DFT results

| crystal | space group | system | theory | remark | result | expt. |
|---|---|---|---|---|---|---|
| 9R lithium metal | R-3m, #166 | +2% strain applied along the [0001] axis | BLYP | - | calculated Eg 0.0 eV | unstrained Li (R-3m): band gap = 0 eV (a metal, no gap) |
| PtPd2GaAl2 | Cmmm, #65 | - | PET-OMat-S (machine-learned potential) | - | K0 151 GPa | - |
| HfZr3O8 | P2, #3 | - | SevenNet-0 (machine-learned potential) | without LO-TO splitting | ω_max(Γ) 717 cm⁻¹ | - |
| Ti | Fm-3m | - | GFN1-xTB (tight binding) | - | longitudinal sound velocity vl (polycrystalline) 7.365 km s⁻¹; aggregate shear-wave velocity VS 3.770 km s⁻¹; elastic Debye temperature θD 476.8 K | Ti (P63/mmc): longitudinal speed of sound = 6.1 km/s (isotropic), transverse speed of sound = 3125 m/s (298 K); Ti (hcp, P63/mmc): Debye temperature = 430 K |
| AlBN2 | Cm | - | PBEsol | - | unit-cell parameter a 5.648 angstrom; b lattice parameter 2.714 angstrom; unit-cell edge length c 4.829 angstrom; crystallographic density Dx 3.039 g/cm^3; average nearest-neighbour interatomic distance 1.587 angstrom; angle between the a and c axes of the conventional cell 103.7 degrees | - |
| TiPdZn2 | P4/mmm, #123 | biaxial ε∥ = +0.8%, (100) plane | PBEsol | - | unit-cell edge length c 6.470 angstrom; crystallographic density Dx 8.199 g/cm^3; average nearest-neighbour interatomic distance 2.629 angstrom; shortest Pd–neighbor distance in the first coordination shell 2.596 angstrom; distance from Pd to its farthest first-shell neighbor 2.596 angstrom; (100) out-of-plane strain -1.295 % | - |
| In2BiBr | Imm2 | +2.25% biaxial strain in the (001) plane | PBEsol | - | unit-cell parameter a 4.120 angstrom; b lattice parameter 4.577 angstrom; unit-cell edge length c 13.03 angstrom; crystallographic density Dx 7.010 g/cm^3; average nearest-neighbour interatomic distance 2.967 angstrom; shortest Br–neighbor distance in the first coordination shell 3.080 angstrom | - |
| Zr3Nb2O10 | C2/m, #12 | - | MACE-MPA-0 (machine-learned potential) | - | Hill-averaged shear modulus GH 85.27 GPa; Hill Young's modulus EH 229.7 GPa; Hill-averaged Poisson ratio 0.347; longitudinal sound velocity vl (polycrystalline) 7.663 km s⁻¹; aggregate shear-wave velocity VS 3.711 km s⁻¹; elastic Debye temperature θD 557.0 K | - |
| LiMg2 | P63/mmc, #194 | -1% strain applied along the [0001] axis | PBEsol | doubtful | density of states N(E) averaged over approximately EF ± 0.2 eV 0.384 states/eV per atom | - |
| anatase TiO2 | I41/amd | started as C2/c | r2SCAN | - | total energy with respect to the anatase phase 0.000 meV atom⁻¹ | - |
| 10H-zinc sulphide | - | -1% strain applied along the [11-20] axis | PET-MAD-S 1.6+D3(BJ) (machine-learned potential) | - | strain-induced change in total energy 0.634 meV atom⁻¹; tension-positive uniaxial stress -1.017 GPa | - |
| PdNiSi2 | Pmn21 | +0.5% biaxial strain in the (100) plane | PW91 | - | density of states N(E) averaged over approximately EF ± 0.2 eV 0.274 states/eV per atom | - |
| In3GaSe2S2 | R3m, #160 | biaxial ε∥ = +2.4%, (0001) plane | rev-vdW-DF2 | - | volume per atom 28 Å³ per atom | - |
| 4H-silicon | - | - | r2SCAN | - | elastic Debye temperature θD 659.3 K | Si (diamond, Fd-3m): Debye temperature = 625 K (mean value) |
| B1 germanium carbide | - | - | PBEsol+D3(BJ) | - | volume per atom 10 Å³ per atom | - |
| PtNi7Si4 | Pmm2, #25 | - | PBE | doubtful: it includes the strain energy of another functional's geometry | formation energy per atom -0.5 eV/atom | - |
| rhombohedral ScCuO2 | - | at p = 3 GPa | LDA | doubtful | orientationally averaged effective hole mass (harmonic average) 0.858 mₑ | - |
| B1 zinc telluride | - | - | PBEsol | - | volume per atom 23 Å³ per atom | ZnTe (F-43m): volume = 28.22 Å³/atom (diffraction) |
| W3ReS2Se6 | Pm | - | PBE+D3(BJ) | - | average distance from the Re site to its 6 nearest neighbors 2.464 angstrom | - |
| In2Ga3Al3N8 | Pm, #6 | biaxial ε∥ = +1%, (100) plane | PBE0@PBE | - | calculated lowest direct bandgap 3.292 eV | - |
| rock-salt aluminium phosphide | Fm-3m, #225 | - | LDA | - | density of states N(E) averaged over approximately EF ± 0.2 eV 0.337 states/eV per atom; ⟨vF⟩ 6.625 10⁵ m/s; energy relative to wurtzite 218.1 meV atom⁻¹ | - |
| Si3Ge3N8 | Pm | +1% biaxial strain in the (001) plane | PBE | - | distance from Ge to its farthest first-shell neighbor 1.876 angstrom; (001) out-of-plane strain -0.728 % | - |
| BaSb2 | C2/m, #12 | - | PBEsol | - | minimum Ba–neighbor distance d_min 3.617 angstrom | - |
| MoSeTe | R3m, #160 | - | LDA | - | orientationally averaged effective hole mass (harmonic average) 1.044 mₑ; Hill-averaged shear modulus GH 34.77 GPa; Hill Young's modulus EH 84.59 GPa; single-crystal elastic constant C11 163.7 GPa; single-crystal elastic constant C12 41.49 GPa | - |